DFT results

With r2SCANh, we obtain for Ga3In2Y3O12 garnet (remark: without LO-TO splitting) a highest Γ-point phonon frequency of 732 cm^-1. With r2SCANh, we obtain for ThSrN2 (R-3m) (remark: without LO-TO splitting) a highest Γ-point phonon frequency of 509 cm^-1. Calculations on CuZn2GaS4 (I-42m) with DFT (r2SCAN) (remark: without LO-TO splitting) yield a highest Γ-point phonon frequency of 353 cm^-1. With r2SCANh, we obtain for Sr3Ta2O8 (R-3m) (remark: without LO-TO splitting) a highest Γ-point phonon frequency of 915 cm^-1. Calculations on AlIn2N3 (Cmc2_1) with HSEsol (remark: without LO-TO splitting) yield a highest Γ-point phonon frequency of 709 cm^-1. With DFT (r2SCAN), we obtain for ceria (CeO2) (Fm-3m) (remark: without LO-TO splitting) a highest Γ-point phonon frequency of 435 cm^-1. In experiments on it, the highest zone-centre phonon is 465 cm⁻¹ (fluorite). Calculations on Sc2In4O9 (P-3c1) with DFT (r2SCAN) (remark: without LO-TO splitting) yield a highest Γ-point phonon frequency of 643 cm^-1. With HSEsol, we obtain for corundum-type In2S3 (remark: without LO-TO splitting) a highest Γ-point phonon frequency of 353 cm^-1. Measurements on In2S3 (tetragonal defect spinel, I41/amd) find a highest zone-centre phonon of 367 cm⁻¹ (Raman scattering). Calculations on YAP (AlYO3) with r2SCAN0 (remark: without LO-TO splitting) yield a highest Γ-point phonon frequency of 765 cm^-1. With r2SCAN+U, we obtain for V2MgO6 (C2/c) (remark: without LO-TO splitting) a highest Γ-point phonon frequency of 993 cm^-1. In the lab, V2MgO6 (monoclinic brannerite-type, C2/m) shows a highest zone-centre phonon of 922 cm⁻¹ (powder, 300 K, Raman). Calculations on La2ZrO5 (Pnma) with hybrid DFT (HSE06) (remark: without LO-TO splitting) yield a highest Γ-point phonon frequency of 747 cm^-1. With hybrid DFT (HSE06), we obtain for Ca2Ge7O16 (P-4b2) (remark: without LO-TO splitting) a highest Γ-point phonon frequency of 891 cm^-1. With hybrid DFT (HSE06), we obtain for orthorhombic W3Y2O12 (remark: without LO-TO splitting) a highest Γ-point phonon frequency of 1039 cm^-1. With r2SCANh, we obtain for dmitryivanovite (Al2CaO4) (remark: without LO-TO splitting) a highest Γ-point phonon frequency of 903 cm^-1. Calculations on Nb7Li3O19 (P6_3/m) with r2SCANh (remark: without LO-TO splitting) yield a highest Γ-point phonon frequency of 995 cm^-1. With r2SCAN0, we obtain for CaSr4O5 (C2/m) (remark: without LO-TO splitting) a highest Γ-point phonon frequency of 448 cm^-1. Calculations on SnZnMgO4 (Imma) with r2SCANh (remark: without LO-TO splitting) yield a highest Γ-point phonon frequency of 671 cm^-1. Calculations on chalcopyrite AlGaAs2 with r2SCAN+rVV10 (remark: without LO-TO splitting) yield a highest Γ-point phonon frequency of 369 cm^-1. Calculations on CrInMgS4 (Imma) with DFT (r2SCAN) (remark: without LO-TO splitting) yield a highest Γ-point phonon frequency of 377 cm^-1. With r2SCAN+rVV10, we obtain for Cs3SbS3 (P2_13) (remark: without LO-TO splitting) a highest Γ-point phonon frequency of 340 cm^-1. With hybrid DFT (HSE06), we obtain for Nb6Sr14O29 (P1) (remark: without LO-TO splitting) a highest Γ-point phonon frequency of 863 cm^-1.